At the DFT (PBE) level, Ti2GaAl (space group Pmmm) (biaxially strained by -1% in the (001) plane) shows a length of lattice vector a of 2.796 Å, a b of 3.990 Å, a lattice parameter c of 5.673 Å, a crystal density of 5.049 g cm⁻³, a mean nearest-neighbour distance of 2.796 Å and a minimum distance from Ga to its nearest neighbors of 2.796 Å.
According to DFT (PBEsol), Hf4WSi5 (space group R-3m) (under an applied pressure of 12 GPa) has a length of lattice vector a of 3.612 Å, a lattice parameter c of 44.17 Å, a crystal density of 10.37 g cm⁻³, a mean nearest-neighbour distance of 2.539 Å, a minimum distance from W to its nearest neighbors of 2.444 Å and a first-shell W bond distance (max.) of 2.444 Å.
In the lab, Cu3Sn (Pmmn) shows a = 4.32, b = 5.49, c = 4.74 Å (diffraction, on the paper's own axes). In the lab, unstrained Cu3Sn (orthorhombic Cu3Ti type, Pmmn) shows a density of 8.9 g/cm³. At the DFT (LDA) level, ε-Cu3Sn (space group Pmmn) (biaxially strained by -1.5% in the (001) plane) shows a length of lattice vector a of 4.145 Å, a b of 5.306 Å, a lattice parameter c of 4.838 Å, a crystal density of 9.655 g cm⁻³, a mean nearest-neighbour distance of 2.560 Å and a minimum distance from Cu to its nearest neighbors of 2.528 Å.
According to DFT (PBEsol), TeMoO6 (space group P4/mmm) (under an applied pressure of 6 GPa) has a length of lattice vector a of 3.760 Å, a lattice parameter c of 7.512 Å, a crystal density of 4.997 g cm⁻³, a mean nearest-neighbour distance of 1.874 Å, a minimum distance from Mo to its nearest neighbors of 1.864 Å and a first-shell Mo bond distance (max.) of 1.880 Å.
According to DFT (PBE), WMo4 (space group Fmmm) (biaxially strained by +2% in the (001) plane) has a length of lattice vector a of 3.230 Å, a b of 4.574 Å, a lattice parameter c of 21.98 Å, a crystal density of 11.61 g cm⁻³, a mean nearest-neighbour distance of 2.725 Å and a minimum distance from W to its nearest neighbors of 2.733 Å.
At the DFT (PBEsol) level, Ga3InN4 (space group R-3m) (at 20 GPa) shows a length of lattice vector a of 2.982 Å, a lattice parameter c of 29.38 Å, a crystal density of 8.368 g cm⁻³, a mean nearest-neighbour distance of 2.092 Å and an average nearest-neighbor distance at the 6-coordinate Ga site of 2.078 Å.
According to PBE+D3(BJ), Mo2SeTe3 (space group P3m1) (-0.75% biaxial strain in the (0001) plane) has a length of lattice vector a of 3.414 Å, a lattice parameter c of 13.49 Å, a crystal density of 7.972 g cm⁻³, a mean nearest-neighbour distance of 2.653 Å, a minimum distance from Te to its nearest neighbors of 2.702 Å and a first-shell Te bond distance (max.) of 2.714 Å.
According to DFT (PBE), Ca3Co3Sb4 (space group I-42d) has a length of lattice vector a of 9.626 Å and a lattice parameter c of 9.623 Å.
At the DFT (PBE) level, TiVO3 (space group R-3) (+2% biaxial strain in the (0001) plane) (remark: not the ground state) shows a length of lattice vector a of 5.139 Å, a lattice parameter c of 13.77 Å, a crystal density of 4.646 g cm⁻³, a mean nearest-neighbour distance of 1.997 Å, a minimum distance from Ti to its nearest neighbors of 1.984 Å and a first-shell Ti bond distance (max.) of 2.107 Å.
At the DFT (LDA) level, VSbO5 (space group Amm2) (remark: doubtful) shows a length of lattice vector a of 3.635 Å and a minimum distance from Sb to its nearest neighbors of 1.857 Å.
According to DFT (PBEsol), B2NP (space group P3m1) (+2% uniaxial strain along [0001]) has a length of lattice vector a of 2.869 Å, a lattice parameter c of 4.950 Å, a crystal density of 3.135 g cm⁻³, a mean nearest-neighbour distance of 1.701 Å, a minimum distance from P to its nearest neighbors of 1.850 Å and a first-shell P bond distance (max.) of 2.017 Å.
At the PBE+D3(BJ) level, Bi2TeSe (space group P3m1) shows a length of lattice vector a of 4.319 Å, a lattice parameter c of 23.13 Å, a crystal density of 8.329 g cm⁻³, a mean nearest-neighbour distance of 3.016 Å, a minimum distance from Bi to its nearest neighbors of 2.907 Å and a first-shell Bi bond distance (max.) of 3.392 Å.
According to DFT (PBE), RbCuAlN2 (space group P-4m2) has a length of lattice vector a of 3.684 Å, a lattice parameter c of 6.345 Å, a crystal density of 3.935 g cm⁻³, a mean nearest-neighbour distance of 2.199 Å, a minimum distance from Cu to its nearest neighbors of 1.987 Å and a first-shell Cu bond distance (max.) of 1.987 Å.
According to DFT (PBEsol), AlGaAs2 (space group Pm) has a length of lattice vector a of 9.577 Å, a b of 4.015 Å, a lattice parameter c of 9.578 Å, a crystal density of 4.452 g cm⁻³, a mean nearest-neighbour distance of 2.458 Å and a β (conventional cell) of 92.87 deg.
At the DFT (PBEsol) level, Li4CuAsF3 (space group P6/mmm) shows a length of lattice vector a of 5.163 Å, a lattice parameter c of 4.922 Å, a crystal density of 3.263 g cm⁻³, a mean nearest-neighbour distance of 1.987 Å, a minimum distance from Li to its nearest neighbors of 1.852 Å and a first-shell Li bond distance (max.) of 1.852 Å.
Measurements on TlTe (I4/mcm) find a = 12.961, c = 6.18 Å and a density of 8.42 g/cm³ (tetragonal). At the DFT (PBE) level, TlTe (space group I4/mcm) shows a length of lattice vector a of 13.29 Å, a lattice parameter c of 6.200 Å, a crystal density of 8.055 g cm⁻³, a mean nearest-neighbour distance of 3.286 Å, a minimum distance from Tl to its nearest neighbors of 3.520 Å and a first-shell Tl bond distance (max.) of 3.754 Å.
At the DFT (PBEsol) level, Ca3Ag3P2As (space group P-6) (-1% strain applied along the [1-100] axis) shows a length of lattice vector a of 6.939 Å, a lattice parameter c of 4.185 Å, a crystal density of 5.491 g cm⁻³, a mean nearest-neighbour distance of 2.723 Å, a minimum distance from Ag to its nearest neighbors of 2.618 Å and a first-shell Ag bond distance (max.) of 3.318 Å.
At the DFT (PBEsol) level, LuYAg6 (space group R-3m) shows a length of lattice vector a of 4.766 Å, a lattice parameter c of 23.40 Å, a crystal density of 9.861 g cm⁻³ and a mean nearest-neighbour distance of 2.898 Å.
At the DFT (PBEsol) level, LiCaIn2 (space group F-43m) shows a length of lattice vector a of 7.171 Å, a crystal density of 4.983 g cm⁻³ and a mean nearest-neighbour distance of 3.105 Å.
At the DFT (PBE) level, Cd4HgS2Te3 (space group Cm) (+1% biaxial strain in the (100) plane) shows a length of lattice vector a of 14.90 Å, a b of 4.548 Å, a lattice parameter c of 11.11 Å, a crystal density of 5.639 g cm⁻³, a mean nearest-neighbour distance of 2.668 Å and a minimum distance from Hg to its nearest neighbors of 2.685 Å.
Measurements on Nb4VSe8 (Co1/4NbSe2 type, P63/mmc) at ambient pressure find c = 12.66 Å (powder). At the DFT (r2SCAN) level, Nb4VSe8 (space group P63/mmc) (under an applied pressure of 8 GPa) shows a length of lattice vector a of 6.810 Å, a lattice parameter c of 12.31 Å, a crystal density of 7.080 g cm⁻³, a mean nearest-neighbour distance of 2.507 Å, a minimum distance from Se to its nearest neighbors of 2.464 Å and a first-shell Se bond distance (max.) of 2.587 Å.
According to DFT (PBEsol), Sr2RuSnO6 (space group I4/m) has a length of lattice vector a of 5.587 Å, a lattice parameter c of 8.118 Å, a crystal density of 6.436 g cm⁻³ and a mean nearest-neighbour distance of 2.108 Å.
According to DFT (PBE), Ta7Co6C8 (space group P6/m) has a length of lattice vector a of 9.535 Å and a lattice parameter c of 2.990 Å.
Measurements on RuS2 (laurite, Pa-3) at ambient pressure find a density of 6.22 g/cm³ (from X-ray cell). Measurements on RuS2 (pyrite, Pa-3) at ambient pressure find a = 5.6 Å (298 K, X-ray diffraction). At the DFT (r2SCAN) level, laurite (RuS2) (under an applied pressure of 3 GPa) shows a length of lattice vector a of 5.602 Å, a crystal density of 6.241 g cm⁻³, a mean nearest-neighbour distance of 2.232 Å, a minimum distance from Ru to its nearest neighbors of 2.348 Å, a first-shell Ru bond distance (max.) of 2.348 Å and a relative volume change of -1.588 %.
At the DFT (r2SCAN) level, GeCSi6 (space group Cm) shows a length of lattice vector a of 12.84 Å, a b of 3.662 Å, a lattice parameter c of 6.180 Å, a crystal density of 2.906 g cm⁻³, a mean nearest-neighbour distance of 2.147 Å and a β (conventional cell) of 95.68 deg.
At the PBE+U level, Na4AuFeO5 (space group Cmcm) shows a length of lattice vector a of 9.694 Å, a b of 5.897 Å and a lattice parameter c of 10.56 Å.
According to DFT (r2SCAN), In2GaP2Sb (space group P3m1) has a length of lattice vector a of 4.229 Å, a lattice parameter c of 10.35 Å, a crystal density of 5.004 g cm⁻³ and a mean nearest-neighbour distance of 2.506 Å.
According to DFT (PBE), CrMn2BSi (space group I4/mcm) has a length of lattice vector a of 5.246 Å and a lattice parameter c of 8.133 Å.
In experiments on ZrO2 (P21/c), a = 5.151, b = 5.212, c = 5.317 Å (high-resolution neutron powder diffraction, on the paper's own axes). In experiments on unstrained ZrO2 (baddeleyite, P21/c), the density is 5.82 g/cm³ (measured specific gravity, natural mineral). At the DFT (PBEsol) level, monoclinic ZrO2 (space group P21/c) (biaxially strained by +2% in the (001) plane) shows a length of lattice vector a of 5.231 Å, a b of 5.317 Å, a lattice parameter c of 5.215 Å, a crystal density of 5.738 g cm⁻³, a mean nearest-neighbour distance of 2.111 Å and a minimum distance from O to its nearest neighbors of 2.082 Å.
As measured, ScAlO3 (perovskite, Pnma) has a density of 4.28 g/cm³. According to DFT (PBEsol), ScAlO3 (space group R32) has a length of lattice vector a of 5.064 Å, a lattice parameter c of 13.57 Å, a crystal density of 3.965 g cm⁻³, a mean nearest-neighbour distance of 1.956 Å, a minimum distance from O to its nearest neighbors of 1.911 Å and a first-shell O bond distance (max.) of 2.009 Å.
When unstrained Bi2Te3 (R-3m) is measured, the density is 7.73 g/cm³ (298 K). When unstrained Bi2Te3 (trigonal, layered, R-3m) is measured, a = 4.38, c = 30.36 Å. At the PBE+D3(BJ) level, Bi2Te3 (space group R-3m) (biaxially strained by -1.5% in the (0001) plane) shows a length of lattice vector a of 4.318 Å, a lattice parameter c of 30.61 Å, a crystal density of 8.070 g cm⁻³, a mean nearest-neighbour distance of 3.090 Å, a minimum distance from Bi to its nearest neighbors of 3.056 Å and a first-shell Bi bond distance (max.) of 3.226 Å.
At the DFT (r2SCAN) level, Zr2TiGeO8 (space group Cm) (at 20 GPa) shows a length of lattice vector a of 12.31 Å, a b of 3.704 Å, a lattice parameter c of 6.567 Å, a crystal density of 5.030 g cm⁻³, a mean nearest-neighbour distance of 1.849 Å and a minimum distance from O to its nearest neighbors of 1.744 Å.